## W7Cr (C2/m)
DFT-r2SCAN results
volume: 15.2 Å³/atom

## La<sub>3</sub>NbO<sub>7</sub> (No. 63), (001) plane strained biaxially by -1.2%
PET-OMat-S (machine-learned potential) results
volume: 15.0 Å³/atom
measured: unstrained La3NbO7 (Cmcm): volume 15.01 Å³/atom (diffraction)